Simulation summary

strontium chromium bismuth oxide (Sr5Cr2BiO10) in I4/mmm, tetragonal
functional: PBE+U
volume per atom: 14.5 A^3/atom

tungsten molybdenum selenide (WMoSe4), two-dimensional structure
functional: PBE+U
calculated smallest valence-to-conduction band gap at the same k-point: 1.334 eV

scandium indium aluminum nitride (Sc2InAlN4) in I-4m2, tetragonal, ε_biax = +1.6% in the (100) plane, all other strains zero
functional: GGA-PBEsol
⟨dNN⟩: 2.154 Å
minimum first-shell distance around In: 2.244 Å
d_max from In to its first coordination shell: 2.280 Å

Tl3AsSe2S in Cm, monoclinic, uniaxially strained by +1.6% along [001]
functional: PBE0@PBE
calculated electronic band gap: 2.13 eV

SrPbHfTiO6 in Pm, monoclinic, under 6 GPa
functional: optB88-vdW
hole eff. mass (directional harmonic avg.): 1.591 m₀

AlGaB2As4 in P-42m, tetragonal
functional: LDA
calculated smallest valence-to-conduction band gap at the same k-point: 0.662 eV

MoW3S6Se2 in Cm, -1.6% uniaxial strain along [001]
functional: GFN1-xTB (tight binding)
remark: doubtful
hole eff. mass (directional harmonic avg.): 1.429 m₀

YInN2 in R-3m
functional: LDA
volume per atom: 13.1 A^3/atom

In7As6Sb in I-4m2, tetragonal
functional: GGA-PBEsol
volume per atom: 29.1 A^3/atom

cobalt nickel silicide (CoNi4Si10) in Immm, orthorhombic, uniaxially strained by +1% along [001]
functional: GGA-PBE
a-axis length: 3.841 Å
b lattice parameter: 5.353 Å
c: 19.38 Å
ρ: 4.788 g/cm^3
⟨dNN⟩: 2.332 Å
minimum first-shell distance around Ni: 2.337 Å

Be5CoO6 in Cm
functional: MACE-MPA-0 (machine-learned potential)
remark: not the ground state
volume per atom: 7.9 A^3/atom

barium strontium titanium oxide (BaSrTi2O6) in Amm2, orthorhombic, uniaxially strained by -4.5% along [001]
functional: r²SCAN
calculated smallest valence-to-conduction band gap at the same k-point: 2.224 eV
experiment: BaSrTi2O6 (alloy, Pm-3m): smallest direct gap 3.96 eV (film, optical transmittance)

Hf2CTa in Imm2, orthorhombic
functional: WC
E_form: -0.15 eV/atom

intermetallic Fe3GaBi in R-3m, rhombohedral, biaxially strained by -0.8% in the (0001) plane
functional: GGA-PBE
net spin moment: 1.25 μ_B/atom

intermetallic Nb6GaPb in Pm-3, cubic
functional: GGA-PBE
ρ: 9.457 g/cm^3
⟨dNN⟩: 2.638 Å
a-axis length: 5.272 Å
average distance from the Nb site to its 14 nearest neighbors: 3.064 Å

manganese bromide (MnBr2), two-dimensional structure, +0.5% in-plane biaxial strain
functional: GGA-PBEsol
maximum atom-resolved spin moment: 4.304 Bohr magnetons
ΔE vs. the undeformed cell: 0.211 meV per atom
average in-plane stress (tensile positive): 0.217 N/m

cubic perovskite BaGeO3 in Pm-3m, cubic, under 2 GPa
functional: LDA
volume per atom: 11.5 A^3/atom

barium strontium zirconium oxide (BaSrZr2O6) in Fm-3m, cubic, under 8 GPa
functional: HSE06@PBE
calculated electronic band gap: 5.24 eV

Pd in Fm-3m
functional: GGA-PBE
average DOS within approximately ±0.2 eV of the Fermi level: 2.249 states/eV per atom
mean Fermi velocity ⟨vF⟩: 2.745 10⁵ m/s
G_Hill: 43.39 GPa
VRH Young's modulus: 119.9 GPa
elastic constant C11: 200.9 GPa
elastic constant C12: 152.1 GPa
experiment: shear modulus 46.1 GPa (fcc), Young's modulus 121 GPa, C11 234 GPa, C12 176 GPa (cubic, single crystal, 298 K, adiabatic)

YAlSi2O7 in C2, monoclinic
functional: HSEsol
calculated electronic band gap: 6.63 eV

hexagonal TiB2, +1.12% shear deformation between [0001] and [1-100]
functional: GGA-PBEsol
lowest zone-centre optic mode frequency (negative when imaginary): 515.1 cm⁻¹

paraelectric LiNbO3, uniaxially strained by +2% along [1-100]
functional: PET-MAD-S 1.6 (machine-learned potential)
ΔE vs. the undeformed cell: 2.795 meV per atom
longitudinal stress in uniaxial tension (+) or compression (−): 4.235 GPa

lithium tantalum vanadium oxide (Li2TaVO6) in C2/m, monoclinic
functional: LDA
calculated electronic band gap: 1.63 eV

seifertite (SiO2)
functional: GGA-PBEsol
lowest zone-centre optic mode frequency (negative when imaginary): 344.2 cm⁻¹
average high-frequency dielectric constant: 3.533
polarization-averaged long-wavelength refractive index: 1.879
experiment: SiO2 (amorphous): electronic permittivity 2.25, refractive index 1.46 (glass)